First-principles data

In2Al2NAs3 [#25], +1% strain applied along the [001] axis
functional: HSE
D(E) averaged from about 0.2 eV below to about 0.2 eV above EF: 0.014 states/eV per atom

Au2CuIn [#59]
functional: r²SCAN
E_form: -0.12 eV per atom

Pd3Zn2In [#123], -2.4% strain applied along the [100] axis
functional: PET-MAD-S 1.6 (machine-learned potential)
strain energy per atom: 1.419 meV atom⁻¹
uniaxial tensile stress (negative in compression): -1.357 GPa

Mg2AlSi2 [#71], +0.8% strain applied along the [010] axis
functional: CHGNet 0.3.0 (machine-learned potential)
mean atomic volume: 18.7 Å^3/atom

PuPt3 [#123]
functional: GGA-PBEsol
remark: not the ground state
D(E) averaged from about 0.4 eV below to about 0.4 eV above EF: 2.165 states/eV per atom
highest spin moment of any atom: 4.323 μB

Li2ZnSi [#216]
functional: r²SCAN
calculated direct band gap: 1.455 eV

ordered MgCu2Si0.5Ge0.5S3Se [#8], at 10 GPa
functional: OFR2
electron effective mass m*: 0.32 m_e

Pb3Nb2TiO9 [#164]
functional: GGA-PBEsol
C33: 236.8 GPa
C44: 82.65 GPa
Poisson's ratio (Voigt–Reuss–Hill average): 0.363
longitudinal sound speed in the polycrystalline material: 5.525 km s⁻¹
transverse elastic wave velocity in the polycrystal: 2.559 km s⁻¹
Debye temperature from elastic wave velocities: 366.8 K

RuIn3 [P42/mnm], -1.6% uniaxial strain along [100]
functional: HSE
c-axis length: 7.321 Å
density ρ: 8.343 g/cm³
average nearest-neighbour interatomic distance: 2.652 Å
minimum first-shell distance around In: 2.620 Å
distance from In to its farthest first-shell neighbor: 2.795 Å
⟨ε⊥⟩: 0.516 %
lab value: unstrained RuIn3 (P42/mnm): a = 6.995, c = 7.236 Å (powder X-ray diffraction)

Sc2TeSe [P4/mmm]
functional: r2SCAN-L
mean atomic volume: 23.0 Å^3/atom

TaSnS4 [P-6m2]
functional: LDA
remark: doubtful: it includes the strain energy of another functional's geometry
E_form: -0.68 eV per atom

W2MoSe6 [#187]
functional: HSE06+D3
calculated energy gap: 1.58 eV